DFT results

At the HSE06 level, Ni₂SrSb₂ (space group P4/nmm) shows a theoretical electronic band gap of 0.0 eV. According to BEEF-vdW, AlCdCuS₃ (space group Cm) (remark: doubtful) has a hole effective mass (harmonic mean over directions) of 1.158 mₑ. At the PET-OMAD-S (machine-learned potential) level, BiSc₈Sb₃S₄ (space group Fmm2) shows an atomic volume of 21 Å3/atom. According to HSE06, a (010) slab of strontium tellurate (SrTeO₄) (space group P2/c) (6.0 Å film) has a VBM depth below vacuum of 6.6 eV. At the HSE06 level, TaZr₃N (space group Pm3̄m) shows a DOS near EF (about ±0.4 eV) of 0.504 states/eV per atom. According to PBEsol, Cu₂MgSiS₄(100) surface (space group I4̄2m) (8.1 Å film) has a VBM depth below vacuum of 5.4 eV. According to optPBE-vdW, a neutral Hf-site vacancy in HfLaNO₂ (space group I2₁2₁2₁) (30-atom cell) (remark: doubtful: the moment doesn't fit the electron count, so bands are partly filled on this k-mesh) has a theoretical max. energy gap near EF of 2.377 eV and a theoretical energy gap between occupied and unoccupied states of 0.000 eV. In experiments on undoped HfLaNO2 (Pnma), the band gap is 3.35 eV. At the PBEsol level, RuGeSi(001) surface (space group P4/nmm) (10.7 Å film) (remark: doubtful) shows a DOS near EF (about ±0.2 eV) of 0.322 states/eV per atom. At the optB88-vdW level, a neutral S-on-Te antisite in ZrHfS₃Te (space group P2/m) (24-atom cell, from the pure elements) (remark: doubtful: it includes the strain energy of another functional's geometry) shows an E_f of -1.4 eV. At the optB88-vdW level, Mg2Mo3O8 (space group P63mc) (remark: doubtful: it includes the strain energy of another functional's geometry) shows a ΔEf of -2.5 eV atom⁻¹. According to PBEsol, MoCo3Si5 (space group P3m1) has a softest optical mode frequency at q = 0 (negative if unstable) of 113.2 cm^-1. According to r2SCAN, a neutral Mo-site vacancy (next to 4 Mo and 4 Ta) in Mo₃Ta₂ (space group R3̄m) (35-atom cell) has an avg. 1NN radial relaxation around the defect (+ outward, − inward) of -0.040 Å and a greatest distance moved by any host atom of 0.067 Å. According to HSE06, Ni₃PdZr₃P₄ (space group Pm) (remark: doubtful: it includes the strain energy of another functional's geometry) has a ΔEf of -1.1 eV atom⁻¹. At the PBEsol level, a neutral Hf-on-Zr antisite (site 3 of 3) in Zr₃Hf₃CN₅ (space group Pmm2) (24-atom cell, from the pure elements) shows an E_f of 0.1 eV. According to r2SCAN, Al₂Mo₃Ta₃C₄ (space group P3̄m1) has a DOS near EF (about ±0.4 eV) of 0.455 states/eV per atom. At the MACE-MPA-0 (machine-learned potential) level, a neutral H interstitial in V3MnGa2C2 (space group P3m1) (32-atom cell, from the pure elements) shows an E_f of 0.1 eV.